DFT results

When Mg$_{6}$GeO$_{8}$ (No. 225) is calculated with DFT (PBEsol), the elastic constant C$_{44}$ is 121.1 GPa, the Poisson's ratio from the Hill-averaged bulk and shear moduli is 0.205, the longitudinal sound velocity v$_{l}$ (polycrystalline) is 8.597 km s⁻¹, the polycrystalline shear wave velocity is 5.234 km s⁻¹ and the Debye temperature derived from elastic moduli is 802.2 K.
When TiPdCu (I4mm) is calculated with PET-MAD-S 1.6 (machine-learned potential), the elastic constant C$_{44}$ is 67.58 GPa and the Poisson's ratio from the Hill-averaged bulk and shear moduli is 0.363.
We ran optB88-vdW on NiSnGe (No. 216) and found that its elastic constant C$_{44}$ is 17.52 GPa, its Poisson's ratio from the Hill-averaged bulk and shear moduli is 0.380, its longitudinal sound velocity v$_{l}$ (polycrystalline) is 4.034 km s⁻¹, its polycrystalline shear wave velocity is 1.775 km s⁻¹ and its Debye temperature derived from elastic moduli is 225.3 K.
When MgYAu$_{2}$ (No. 225) is calculated with DFT (PBEsol), the elastic constant C$_{44}$ is 20.88 GPa, the Poisson's ratio from the Hill-averaged bulk and shear moduli is 0.397, the longitudinal sound velocity v$_{l}$ (polycrystalline) is 3.420 km s⁻¹, the polycrystalline shear wave velocity is 1.414 km s⁻¹ and the Debye temperature derived from elastic moduli is 175.6 K.
When SrOs$_{2}$O$_{6}$ (No. 162) is calculated with SevenNet-l3i5 (machine-learned potential), the elastic constant C$_{44}$ is 26.20 GPa, the Poisson's ratio from the Hill-averaged bulk and shear moduli is 0.342, the longitudinal sound velocity v$_{l}$ (polycrystalline) is 4.087 km s⁻¹, the polycrystalline shear wave velocity is 2.004 km s⁻¹ and the Debye temperature derived from elastic moduli is 275.5 K.
When Y$_{2}$ZrP$_{3}$ (No. 139) is calculated with PET-OMAD-S (machine-learned potential), the elastic constant C$_{44}$ is 39.16 GPa, the Poisson's ratio from the Hill-averaged bulk and shear moduli is 0.237, the longitudinal sound velocity v$_{l}$ (polycrystalline) is 6.008 km s⁻¹, the polycrystalline shear wave velocity is 3.526 km s⁻¹ and the Debye temperature derived from elastic moduli is 426.0 K.
When Ba2Sr2Zn (P4/mmm) is calculated with PET-OMat-S (machine-learned potential), the elastic constant C$_{44}$ is 5.96 GPa, the Poisson's ratio from the Hill-averaged bulk and shear moduli is 0.293, the longitudinal sound velocity v$_{l}$ (polycrystalline) is 2.546 km s⁻¹, the polycrystalline shear wave velocity is 1.377 km s⁻¹ and the Debye temperature derived from elastic moduli is 121.9 K.
When SrMgCuZn (R3m) is calculated with MACE-MPA-0 (machine-learned potential), the elastic constant C$_{44}$ is 13.35 GPa, the Poisson's ratio from the Hill-averaged bulk and shear moduli is 0.285, the longitudinal sound velocity v$_{l}$ (polycrystalline) is 3.571 km s⁻¹, the polycrystalline shear wave velocity is 1.957 km s⁻¹ and the Debye temperature derived from elastic moduli is 222.2 K.
We ran PET-OMAD-S (machine-learned potential) on B$_{2}$NP (No. 115) and found that its elastic constant C$_{44}$ is 232.8 GPa, its Poisson's ratio from the Hill-averaged bulk and shear moduli is 0.172, its empirical-model Hv is 29.71 GPa, its longitudinal sound velocity v$_{l}$ (polycrystalline) is 12.38 km s⁻¹, its polycrystalline shear wave velocity is 7.790 km s⁻¹ and its Debye temperature derived from elastic moduli is 1250 K.
We ran PET-MAD-S 1.6+D3(BJ) (machine-learned potential) on PbSi4C5 (I-4m2) and found that its elastic constant C$_{44}$ is 163.4 GPa, its Poisson's ratio from the Hill-averaged bulk and shear moduli is 0.207, its longitudinal sound velocity v$_{l}$ (polycrystalline) is 8.331 km s⁻¹, its polycrystalline shear wave velocity is 5.065 km s⁻¹ and its Debye temperature derived from elastic moduli is 735.1 K.
When CaScGa (No. 194) is calculated with PET-OMat-S (machine-learned potential), the elastic constant C$_{44}$ is 41.83 GPa, the Poisson's ratio from the Hill-averaged bulk and shear moduli is 0.207, the longitudinal sound velocity v$_{l}$ (polycrystalline) is 5.005 km s⁻¹, the polycrystalline shear wave velocity is 3.042 km s⁻¹ and the Debye temperature derived from elastic moduli is 346.6 K.
We ran PET-OMAD-S (machine-learned potential) on Pb$_{6}$CdS$_{7}$ (No. 139) and found that its elastic constant C$_{44}$ is 8.29 GPa, its Poisson's ratio from the Hill-averaged bulk and shear moduli is 0.308, its longitudinal sound velocity v$_{l}$ (polycrystalline) is 3.240 km s⁻¹, its polycrystalline shear wave velocity is 1.707 km s⁻¹ and its Debye temperature derived from elastic moduli is 194.2 K.
We ran PET-OMat-S (machine-learned potential) on CoNi$_{2}$Zn$_{3}$ (No. 123) and found that its elastic constant C$_{44}$ is 110.7 GPa and its Poisson's ratio from the Hill-averaged bulk and shear moduli is 0.360.
We ran SevenNet-l3i5 (machine-learned potential) on Mn$_{4}$AlC (No. 97) and found that its elastic constant C$_{44}$ is 62.80 GPa, its Poisson's ratio from the Hill-averaged bulk and shear moduli is 0.281, its longitudinal sound velocity v$_{l}$ (polycrystalline) is 5.822 km s⁻¹, its polycrystalline shear wave velocity is 3.212 km s⁻¹ and its Debye temperature derived from elastic moduli is 488.0 K.
We ran N12 on In$_{3}$Al$_{3}$P$_{2}$Sb$_{4}$ (No. 156) and found that its elastic constant C$_{44}$ is 23.90 GPa, its Poisson's ratio from the Hill-averaged bulk and shear moduli is 0.278, its empirical-model Hv is 4.340 GPa, its longitudinal sound velocity v$_{l}$ (polycrystalline) is 4.427 km s⁻¹, its polycrystalline shear wave velocity is 2.455 km s⁻¹ and its Debye temperature derived from elastic moduli is 267.3 K.
We ran MACE-MPA-0 (machine-learned potential) on LaEr2In (P4/mmm) and found that its elastic constant C$_{44}$ is 38.16 GPa, its Poisson's ratio from the Hill-averaged bulk and shear moduli is 0.273, its longitudinal sound velocity v$_{l}$ (polycrystalline) is 3.297 km s⁻¹, its polycrystalline shear wave velocity is 1.844 km s⁻¹ and its Debye temperature derived from elastic moduli is 196.8 K.
When Mg3Zn3S4Se2 (P3m1) is calculated with PET-MAD-S 1.6 (machine-learned potential), the elastic constant C$_{44}$ is 20.05 GPa, the Poisson's ratio from the Hill-averaged bulk and shear moduli is 0.326, the longitudinal sound velocity v$_{l}$ (polycrystalline) is 5.194 km s⁻¹, the polycrystalline shear wave velocity is 2.639 km s⁻¹ and the Debye temperature derived from elastic moduli is 313.2 K.
We ran MACE-MPA-0 (machine-learned potential) on Ba$_{4}$CaBi$_{2}$O$_{2}$ (No. 123) and found that its elastic constant C$_{44}$ is 15.94 GPa, its maximum zone-centre phonon frequency ω$_{max}$ of the modelled cell is 372.2 cm⁻¹, its ΔH$_{mix}$ relative to Ba$_{5}$Bi$_{2}$O$_{2}$ (P4/mmm) and Ca$_{5}$Bi$_{2}$O$_{2}$ (P4/mmm) is -19.55 meV atom⁻¹, its Poisson's ratio from the Hill-averaged bulk and shear moduli is 0.297, its longitudinal sound velocity v$_{l}$ (polycrystalline) is 3.216 km s⁻¹ and its polycrystalline shear wave velocity is 1.729 km s⁻¹.
We ran DFT (PBEsol) on GaAl$_{2}$PSb$_{2}$ (No. 156) and found that its elastic constant C$_{44}$ is 29.47 GPa, its Poisson's ratio from the Hill-averaged bulk and shear moduli is 0.268, its empirical-model Hv is 5.018 GPa, its longitudinal sound velocity v$_{l}$ (polycrystalline) is 4.967 km s⁻¹, its polycrystalline shear wave velocity is 2.796 km s⁻¹ and its Debye temperature derived from elastic moduli is 312.9 K.
When Na$_{2}$LiSb (No. 216) is calculated with hybrid DFT (HSE06), the elastic constant C$_{44}$ is 20.57 GPa, the Poisson's ratio from the Hill-averaged bulk and shear moduli is 0.277, the longitudinal sound velocity v$_{l}$ (polycrystalline) is 3.791 km s⁻¹, the polycrystalline shear wave velocity is 2.106 km s⁻¹ and the Debye temperature derived from elastic moduli is 245.7 K.
We ran MACE-MPA-0+D3(BJ) (machine-learned potential) on ordered ScSi$_{0.5}$Ge$_{0.5}$S$_{3}$ (No. 146) and found that its elastic constant C$_{44}$ is 12.37 GPa and its Poisson's ratio from the Hill-averaged bulk and shear moduli is 0.247.
We ran PET-OMAD-S+D3(BJ) (machine-learned potential) on PbGa2MgN4 (I-42m) and found that its elastic constant C$_{44}$ is 89.21 GPa, its Poisson's ratio from the Hill-averaged bulk and shear moduli is 0.306, its longitudinal sound velocity v$_{l}$ (polycrystalline) is 5.843 km s⁻¹, its polycrystalline shear wave velocity is 3.086 km s⁻¹ and its Debye temperature derived from elastic moduli is 438.8 K.
We ran PET-OMat-S+D3(BJ) (machine-learned potential) on ordered InP$_{0.25}$Sb$_{0.75}$ (No. 115) and found that its elastic constant C$_{44}$ is 27.31 GPa, its Poisson's ratio from the Hill-averaged bulk and shear moduli is 0.304, its empirical-model Hv is 3.031 GPa, its longitudinal sound velocity v$_{l}$ (polycrystalline) is 3.615 km s⁻¹, its polycrystalline shear wave velocity is 1.917 km s⁻¹ and its Debye temperature derived from elastic moduli is 199.8 K.
When B2 YZn (Pm-3m) (at 0.5 GPa) is calculated with DFT (PBEsol), the elastic constant C$_{44}$ is 47.66 GPa, the Poisson's ratio from the Hill-averaged bulk and shear moduli is 0.281, the longitudinal sound velocity v$_{l}$ (polycrystalline) is 4.391 km s⁻¹, the polycrystalline shear wave velocity is 2.425 km s⁻¹ and the Debye temperature derived from elastic moduli is 288.7 K. In experiments on YZn (Pm-3m) at ambient pressure, the C44 is 47.3 GPa (single crystal, single-crystal measurement) and the Debye temperature is 306.8 K (single crystal, from elastic constants, single-crystal elastic constants).